formula & symmetry & case & theory & remark & result & expt. \\
\hline
CaMg$_2$N$_2$O$_8$ & P$\bar{3}$ & - & DFT (PBEsol) & - & formation energy from the elements -1.4 eV/atom & - \\
In$_3$BN$_2$P$_2$ & P$\bar{4}$m2 & +1.5% (001) biaxial strain & HISS+SOC & - & atomic volume 17 A^3/atom & - \\
YSc$_3$C$_2$Se$_2$ & P3m1 & - & hybrid DFT (HSE06) & doubtful: it includes the strain energy of another functional's geometry & formation energy from the elements -1.4 eV/atom & - \\
KRbSrZn2Se4 & Cm & - & DFT (r2SCAN) & - & density 4.164 g cm⁻³; mean nearest-neighbor separation 2.731 Å; lattice parameter along the a axis 16.30 Å; b-axis length 4.210 Å; length of lattice vector c 8.227 Å; conventional unit cell angle β 111.5 degrees & - \\
Sc$_2$CAs & P6$_3$/mmc & - & SevenNet-l3i5 (machine-learned potential) & - & C$_{44}$ 81.43 GPa; isotropic Poisson ratio (VRH) 0.268; polycrystalline longitudinal sound velocity 6.670 km/s; transverse sound velocity v$_t$ of the polycrystalline aggregate 3.753 km/s; Debye temperature Θ$_D$ from the average sound velocity 490.1 K & - \\
Hg2GeTe4 & I-4 & +2.25% shear strain between [001] and [100] & hybrid DFT (HSE06) & - & calculated band gap E$_g$ 0.8 eV & unstrained Hg2GeTe4 (I-4): band gap = 0.4 eV (polycrystal, Goldsmid-Sharp estimate from the measured Seebeck maximum) \\
CsSrCO$_3$F & P$\bar{6}$m2 & -0.75% (11$\bar{2}$0) biaxial strain & PBEsol+D3(BJ) & - & strain energy 0.999 meV/atom; average in-plane stress (σ$_{xx}$ + σ$_{yy}$)/2 (tensile > 0) -0.794 GPa & - \\
Ge$_8$SiC & Imm2 & -3.6% (001) biaxial strain & hybrid DFT (HSE06) & - & atomic volume 19 A^3/atom & - \\
Pb$_3$Zn$_2$S$_2$Se$_3$ & R3m & fixed Pb$_3$Sn$_2$S$_2$Se$_3$ cell & DFT (PBEsol) & - & wavenumber of the lowest-lying optical phonon at the Brillouin zone centre (negative if imaginary) -36.97 cm⁻¹ & - \\
AgAlO$_2$ & P6$_3$/mmc & (0001) biaxial strain, ε$_∥$ = +2%, ε$_⊥$ = 0 & OFR2 & - & strain energy 9.764 meV/atom; average in-plane stress (σ$_{xx}$ + σ$_{yy}$)/2 (tensile > 0) 7.048 GPa & - \\
Cs$_3$KAu$_2$Bi$_2$ & Pm & - & DFT (PBEsol) & - & atomic volume 40 A^3/atom & - \\
NiSnO$_3$ & R3c & - & DFT (PBEsol) & not the ground state & wavenumber of the lowest-lying optical phonon at the Brillouin zone centre (negative if imaginary) 152.6 cm⁻¹ & - \\
zinc-blende GaSb & F-43m & - & LAK & - & atomic volume 31 A^3/atom & - \\
Zr$_6$WPt & I4/mmm & -1.6% [110] uniaxial strain & hybrid DFT (HSE06) & - & calculated band gap E$_g$ 0.0 eV & - \\
BeCdZn$_2$S$_4$ & I$\bar{4}$2m & - & DFT (PBEsol) & - & atomic volume 19 A^3/atom & - \\
Si$_4$GePt$_3$ & R3 & - & MACE-MPA-0 (machine-learned potential) & - & atomic volume 17 A^3/atom & - \\